DFT results

* Ba2Sc5Al3O2 (I4/mmm): DFT (PBEsol) E_f -1.2 eV atom⁻¹
* Ba2Pt (P-3m1): DFT (r2SCAN) volume per atom 46 A^3/atom
* Ag3TaTe4 (P-43m): DFT (r2SCAN) density 6.30 g cm⁻³, energy above the convex hull of competing phases -53 meV atom⁻¹, cohesive energy of the solid 3.47 eV atom⁻¹
* SnGe3Te4(10-11) slab (R3m): r2SCAN+rVV10 surface energy γ 0.3 J/m2
* Na2Ba5Pt4Zn4C12 (P-3m1), spin polarisation off: r2SCAN+rVV10 density 6.24 g cm⁻³, cohesive energy of the solid 5.43 eV atom⁻¹, electronic density of states at the Fermi level N(E_F) 0.267 per eV per atom
* SnIr2O6 (Pmma): DFT (r2SCAN) volume per atom 11 A^3/atom
* Zr4W3Mo3Si2 (P-6m2): DFT (r2SCAN) density 9.94 g cm⁻³, energy above the convex hull of competing phases 116 meV atom⁻¹, cohesive energy of the solid 6.41 eV atom⁻¹, electronic density of states at the Fermi level N(E_F) 0.70 per eV per atom
* InMoO2 (P2_1/m): r2SCAN+rVV10 density 7.52 g cm⁻³, energy above the convex hull of competing phases 34 meV atom⁻¹, cohesive energy of the solid 5.17 eV atom⁻¹, electronic density of states at the Fermi level N(E_F) 0.21 per eV per atom
* Co2As2O5 (C2): r2SCAN+U E_f -1.3 eV atom⁻¹
* Bi2MgS4 (Fd-3m), lead dopant on a bismuth site (Pb_{Bi}): the study of a defect (r2SCAN, along one configuration coordinate) defect electron-phonon coupling strength (Huang-Rhys S) 12.8
* NaCuU2V2O12 (P2_1): r2SCANh E_f -2.7 eV atom⁻¹
* wadeite-type Rb2SnSi3O9: DFT (r2SCAN) volume per atom 14 A^3/atom [observed: volume 13.97 Å³/atom (diffraction)]
* Cs2AuH2 (R-3m), (10-14) surface: r2SCAN+rVV10 surface energy γ 0.1 J/m2
* Cs3Cu2Cl5 (Pnma): hybrid DFT (HSE06) calculated E_gap 4.2 eV
* KBa14GdSc16O40 (Pm): DFT (r2SCAN) (remark: the magnetic order is undecided) max. atomic moment 6.86 μB, magnetisation μ_0M 0.07 T, energy change from FM to the most stable non-FM ordering 0.0 meV per magnetic atom
* BeCdSi2As4 (I-4): r2SCAN+rVV10 compression modulus 77 GPa
* ZrSn(BO3)2 (R-3): DFT (r2SCAN) shear modulus of elasticity 46 GPa, Young's modulus 121 GPa
* beta-MnTe2O5, neutral oxygen vacancy (V_{O}): r2SCAN+U ΔM_tot per vacancy 0.00 μB
* CaMnAlO4 (Pc): r2SCAN+U density 4.39 g cm⁻³
* D03 TaW3: DFT (r2SCAN) compression modulus 292 GPa
* Ni31MnO32 (Immm): r2SCAN+U E_f -1.3 eV atom⁻¹
* VMnCo3Si(10-17) slab (R3m): DFT (r2SCAN) surface energy γ 2.4 J/m2
* RbPb2IBr4 (I4/mcm), against: water: G₀W₀@r2SCAN calculated E_g^G₀W₀ 4.11 eV [observed: RbPb2IBr4 (alloy, tetragonal layered, RbPb2Br5 type, I4/mcm): optical gap 2.94 eV (optical absorption spectroscopy)]
* RbBe2Al7V2O18 (R-3m): hybrid DFT (HSE06) calculated E_g^dir 4.84 eV